First-principles data

orthorhombic SiS<sub>2</sub> (Ibam, orthorhombic)
functional: r²SCAN+D3(BJ)
computed largest gap near E<sub>F</sub>: 3.130 eV
computed energy gap between occupied and unoccupied states: 3.130 eV

AlGa<sub>4</sub>AsSb<sub>4</sub> (Imm2, orthorhombic), As<sub>Ga</sub><sup>0</sup> defect (site 2 of 4), 50-atom supercell
functional: DFT-HSE06
computed largest gap near E<sub>F</sub>: 0.484 eV
computed energy gap between occupied and unoccupied states: 0.484 eV

Po<sub>2</sub>Bi<sub>2</sub>Se (R-3m, rhombohedral), Po<sub>Se</sub><sup>0</sup> defect, 35-atom supercell
functional: HISS
computed largest gap near E<sub>F</sub>: 0.408 eV
computed energy gap between occupied and unoccupied states: 0.408 eV

monoclinic double perovskite MoCaSr<sub>2</sub>O<sub>6</sub>, Mg<sub>Ca</sub> defect, sublattice concentration 1/4
functional: DFT-HSE06
computed largest gap near E<sub>F</sub>: 3.773 eV
computed energy gap between occupied and unoccupied states: 3.773 eV
experiment: undoped MoCaSr2O6 (P21/c): band gap = 2.7 eV (powder, diffuse reflectance)

monoclinic NbGdO<sub>4</sub>
functional: DD-r²SCANH
computed largest gap near E<sub>F</sub>: 5.652 eV
computed energy gap between occupied and unoccupied states: 5.652 eV
maximum atom-resolved spin moment: 6.955 μB
experiment: band gap = 4.93 eV (monoclinic fergusonite, powder, UV-vis diffuse reflectance)

AlBiSe, Pb substituting for Bi in a sheet, 1 in 12
functional: DFT-r2SCAN
computed largest gap near E<sub>F</sub>: 0.654 eV
computed energy gap between occupied and unoccupied states: 0.000 eV

GaIn<sub>3</sub>Se<sub>2</sub>S<sub>2</sub> (P3m1, trigonal)
functional: HSE06+D3(BJ)
computed largest gap near E<sub>F</sub>: 1.414 eV
computed energy gap between occupied and unoccupied states: 1.414 eV

W<sub>2</sub>Se<sub>3</sub>Te (Pmm2, orthorhombic), tungsten-site vanadium (site 1 of 4), sublattice concentration 1/8
functional: DFT-HSE06
computed largest gap near E<sub>F</sub>: 1.013 eV
computed energy gap between occupied and unoccupied states: 0.000 eV

Al<sub>3</sub>In<sub>4</sub>P<sub>5</sub>Sb<sub>2</sub> (Cm, monoclinic), As<sub>Sb</sub> defect (next to 3 Al and 1 In), sublattice concentration 1/4
functional: r²SCAN+D4
computed largest gap near E<sub>F</sub>: 0.867 eV
computed energy gap between occupied and unoccupied states: 0.867 eV

HgCs<sub>2</sub>F<sub>4</sub> (I4/mmm, tetragonal), Rb<sub>Cs</sub> defect, Rb doping level: 10%
functional: DD-r²SCANH
computed largest gap near E<sub>F</sub>: 6.038 eV
computed energy gap between occupied and unoccupied states: 6.038 eV

Al<sub>2</sub>CuAgS<sub>4</sub> (I-42m, tetragonal), In<sub>Al</sub> defect, sublattice concentration 1/8
functional: DFT-HSE06
computed largest gap near E<sub>F</sub>: 2.278 eV
computed energy gap between occupied and unoccupied states: 2.278 eV

HfS3 (P21/m), Te substituting for Hf, 12.5% Te
functional: rVV10
remark: doubtful: the cells may differ in a second way, such as a distortion that only some of them made, so their differences needn't come from the stated change
computed largest gap near E<sub>F</sub>: 1.136 eV
computed energy gap between occupied and unoccupied states: 1.136 eV
experiment: undoped HfS3 (ZrSe3 type, P21/m): optical gap = 2.8 eV (optical absorption)

ZnCu<sub>2</sub>SiSe<sub>4</sub> (Pmn2<sub>1</sub>, orthorhombic), Au<sub>Cu</sub> defect, sublattice concentration 1/8
functional: DFT-HSE06
computed largest gap near E<sub>F</sub>: 1.554 eV
computed energy gap between occupied and unoccupied states: 1.554 eV
experiment: undoped ZnCu2SiSe4 (orthorhombic, wurtzite-derived, Pmn21): band gap = 2.2 eV

SnPbSSe (Cm, monoclinic), Va<sub>Se</sub><sup>0</sup> defect (site 2 of 2), 36-atom supercell
functional: HSE12
computed largest gap near E<sub>F</sub>: 0.701 eV
computed energy gap between occupied and unoccupied states: 0.701 eV

Cs<sub>5</sub>F<sub>4</sub>Cl (C2/m, monoclinic)
functional: TM
computed largest gap near E<sub>F</sub>: 5.140 eV
computed energy gap between occupied and unoccupied states: 5.140 eV

PtZr<sub>2</sub>HfSe<sub>8</sub> (P2/m, monoclinic)
functional: B3PW91
computed largest gap near E<sub>F</sub>: 1.423 eV
computed energy gap between occupied and unoccupied states: 1.423 eV